tetragonal FePt₂Ni [P4/mmm] | r2SCAN-L | total magnetic moment per atom 1.21 μ_B/atom
TiMo2Pt2Al4 [C222], at 4 GPa | PET-OMat-S (machine-learned potential) | average volume per atom 15.2 Å^3/atom
cubic HfPdNiGa [F-43m] | DFT (PBEsol) | formation energy -0.63 eV atom⁻¹
MnNF [Pmn21] | DFT (PBEsol) (remark: doubtful: it relaxed to a cell whose proportions differ from the given one's by over 8%) | total magnetic moment per atom 0.00 μ_B/atom
tetragonal Tl₂NaLaF₆ [I4/m] | DFT (LDA) | electron band mass 0.50 mₑ
matlockite-type BiOBr, biaxial ε_∥ = -4.5%, (001) plane | HSE06+D3 | absorption edge at α = 10 μm⁻¹ 4.755 eV | spectral reflectance at 589 nm 16.86 % | real refractive index (589 nm) 2.393 | imaginary refractive index (589 nm) 0.000 | real refractive index (193 nm) 2.767 | imaginary refractive index (193 nm) 1.802 [experimental value: BiOBr (layered BiOBr, P4/nmm): refractive index = 2.2 (nanostructure, at 1550 nm, in the basal plane, spectral ellipsometry)]
orthorhombic Hf₂Zr₂Pt₃Au [Fmm2] | HSE03 | electronic density of states near the Fermi level (within about 0.4 eV) 0.746 states/eV per atom
monoclinic Sc₃GaO [C2/c] | DFT (r2SCAN) | average volume per atom 17.8 Å^3/atom
orthorhombic CO₂ [Pnma] | rVV10 (remark: doubtful: two programs disagree under rVV10) | frequency of the lowest Γ-point optical mode (negative values denote imaginary frequencies) 46.46 cm⁻¹
tetragonal Ta₈Nb₂VMo [I4/mmm] | SevenNet-0 (machine-learned potential) | average volume per atom 17.7 Å^3/atom
rhombohedral CaCdPH [R-3m] | DFT (PBEsol) | ρ 4.194 g cm⁻³ | mean NN distance 2.267 Å | unit-cell parameter a 4.225 Å | length of lattice vector c 28.35 Å | mean first-shell distance ⟨R⟩ for the Cd site 1.895 Å
Ta [Im-3m], +0.5% biaxial strain in the (111) plane | LAK | electronic density of states near the Fermi level (within about 0.2 eV) 1.285 states/eV per atom | mean Fermi speed 5.726 10⁵ m/s | strain energy 0.982 meV/atom | average in-plane normal stress (+ tensile, − compressive) 1.660 GPa
tetragonal Pd₅Mn₂Sb [I4/mmm] | DFT (PBEsol) | total magnetic moment per atom 0.00 μ_B/atom
montroydite (HgO), ε_[100] = -1.5%, uniaxial | PBEsol+D3(BJ) (remark: doubtful: it relaxed to a cell whose proportions differ from the given one's by over 8%) | electron band mass 0.58 mₑ
orthorhombic ZrTe₅ [Cmcm], ε_[001] = +1.5%, uniaxial | r2SCAN+D3(BJ) | maximum distance from Zr to its first-shell neighbors 3.000 Å | mean strain normal to the load axis -0.252 %
monoclinic Ti₄Mo₃ [C2/m], biaxial ε_∥ = +3%, (100) plane | EAM (force field) | average volume per atom 17.4 Å^3/atom